NbIrNi4 (space group F-43m, #216)
functional: DFT (PBEsol)
cell parameter a: 6.576 Å

YPdAu4 (space group R3m, #160), Zn at the Au position (6-fold site), substituted fraction x = 1/16
functional: r2SCAN meta-GGA
cell parameter a: 5.410 Å
lattice parameter c: 13.26 Å
mean dopant-site bond length (CN = 6): 2.583 Å
per-atom volume change ΔV/V_0: -1.107 %

lithium azide (LiN3) (space group C2/m, #12)
functional: r2SCAN meta-GGA
cell parameter a: 5.516 Å
length of lattice vector b: 3.269 Å
lattice parameter c: 4.835 Å
crystallographic density D_x: 1.928 g/cm³
avg. NN distance r_NN: 1.425 Å
mean nearest-neighbour (NN) distance of lithium for a coordination number of 6: 2.223 Å
experimental value: a = 5.627, b = 3.319, c = 4.979 Å (on the paper's own axes), density = 1.83 g/cm³ (monoclinic)

Y5As3 (space group P-31m, #162)
functional: r2SCAN meta-GGA
cell parameter a: 8.503 Å
lattice parameter c: 6.122 Å

SrGa4O7 (space group C2/c, #15), Ti at the Ga position (site 1 of 2), substituted fraction x = 1/8
functional: r2SCAN meta-GGA
cell parameter a: 13.63 Å
length of lattice vector b: 9.348 Å
lattice parameter c: 5.689 Å
mean dopant-site bond length (CN = 4): 1.958 Å
per-atom volume change ΔV/V_0: 1.020 %

Pd2InO4 (space group I4_1/a, #88)
functional: r2SCAN meta-GGA
cell parameter a: 5.639 Å
lattice parameter c: 9.985 Å

Cd2Zn3S5 (space group Cm), As substituting for S (next to 4 Zn), 1 in 15
functional: r2SCAN meta-GGA
cell parameter a: 6.847 Å
length of lattice vector b: 19.98 Å
lattice parameter c: 3.942 Å
mean dopant-site bond length (CN = 4): 2.413 Å
per-atom volume change ΔV/V_0: 0.970 %

Y3ScO6 (space group R-3, #148), vanadium at the Sc position (site 1 of 2), substituted fraction x = 1/4
functional: HSE06 hybrid DFT
cell parameter a: 9.424 Å
lattice parameter c: 10.83 Å
mean dopant-site bond length (CN = 6): 2.037 Å
per-atom volume change ΔV/V_0: -1.054 %

Hf3GeO8 (space group I-42m, #121), Ga at the Ge position, substituted fraction x = 1/4
functional: r2SCAN meta-GGA
cell parameter a: 4.995 Å
lattice parameter c: 10.42 Å
mean dopant-site bond length (CN = 4): 1.855 Å
per-atom volume change ΔV/V_0: 0.252 %

TiW (space group I4/mmm), Ta substituting for Ti (14-fold site), 1 in 16
functional: r2SCAN meta-GGA
cell parameter a: 4.504 Å
lattice parameter c: 12.81 Å
mean dopant-site bond length (CN = 14): 2.950 Å
per-atom volume change ΔV/V_0: 0.301 %

Ga2Al3N4P (space group I-4m2, #119), As at the N position (next to 4 Al), with 12.5% arsenic
functional: r2SCAN meta-GGA
cell parameter a: 3.387 Å
lattice parameter c: 23.13 Å
mean dopant-site bond length (CN = 4): 2.283 Å
per-atom volume change ΔV/V_0: 8.642 %

SrIr5Zn7 (space group C2, #5)
functional: r2SCAN meta-GGA
cell parameter a: 10.39 Å
length of lattice vector b: 8.545 Å
lattice parameter c: 5.491 Å

LaCu2O4 (space group I41/a)
functional: r2SCAN meta-GGA
cell parameter a: 5.877 Å
lattice parameter c: 9.738 Å

lanthanum stannate (La2Sn2O7) (space group Fd-3m, #227), Pr at the La position, substituted fraction x = 1/8
functional: DFT (PBEsol)
cell parameter a: 10.68 Å
mean dopant-site bond length (CN = 8): 2.507 Å
per-atom volume change ΔV/V_0: -0.402 %

NbW4S10 (space group Cm, #8)
functional: r²SCAN+D3(BJ)
cell parameter a: 12.30 Å
length of lattice vector b: 3.209 Å
lattice parameter c: 14.33 Å

IrIn6 (space group P4/mmm), Ag substituting for Ir, 1 in 4
functional: r2SCAN meta-GGA
cell parameter a: 4.598 Å
lattice parameter c: 8.087 Å
mean dopant-site bond length (CN = 8): 2.868 Å
per-atom volume change ΔV/V_0: 1.382 %

gallium antimonide (GaSb), Ag at the Ga position, with 6.25% silver
functional: r2SCAN meta-GGA
remark: doubtful: the k-mesh, or the interpolation on it, may be too coarse
cell parameter a: 6.132 Å
mean dopant-site bond length (CN = 4): 2.666 Å
per-atom volume change ΔV/V_0: -0.007 %

Sn3Si4Ge7 (space group R3, #146), As at the Ge position (site 2 of 3), substituted fraction x = 1/14
functional: r2SCAN meta-GGA
cell parameter a: 10.85 Å
lattice parameter c: 10.06 Å
mean dopant-site bond length (CN = 4): 2.509 Å
per-atom volume change ΔV/V_0: 1.181 %

Mn2GaGe (space group I4mm, #107)
functional: DFT (PBEsol)
cell parameter a: 2.709 Å
lattice parameter c: 14.24 Å
crystallographic density D_x: 8.016 g/cm³
avg. NN distance r_NN: 2.419 Å
shortest interatomic distance: 2.337 Å

YRhGe (space group Pnma)
functional: r2SCAN meta-GGA
cell parameter a: 6.925 Å
length of lattice vector b: 4.293 Å
lattice parameter c: 7.554 Å

AlB2-type tantalum diboride
functional: r2SCAN meta-GGA
cell parameter a: 3.094 Å
lattice parameter c: 3.308 Å
crystallographic density D_x: 12.27 g/cm³
avg. NN distance r_NN: 2.002 Å
shortest interatomic distance: 1.786 Å
experimental value: a = 3.087, c = 3.247 Å (AlB2-type hexagonal, ceramic, X-ray diffraction), density = 12.6 g/cm³ (298 K)

HfZr5N3 (space group Cmmm, #65)
functional: r2SCAN meta-GGA
cell parameter a: 7.662 Å
length of lattice vector b: 22.85 Å
lattice parameter c: 3.292 Å

Hf4MnRh3 (space group P4/mmm, #123)
functional: DFT (PBEsol)
cell parameter a: 3.199 Å
lattice parameter c: 12.84 Å
crystallographic density D_x: 13.62 g/cm³
avg. NN distance r_NN: 2.752 Å
shortest interatomic distance: 2.717 Å

tetra-auricupride (AuCu), Y at the Au position, substituted fraction x = 1/16
functional: DFT (PBEsol)
cell parameter a: 2.896 Å
lattice parameter c: 3.453 Å
mean dopant-site bond length (CN = 12): 2.828 Å
per-atom volume change ΔV/V_0: 1.944 %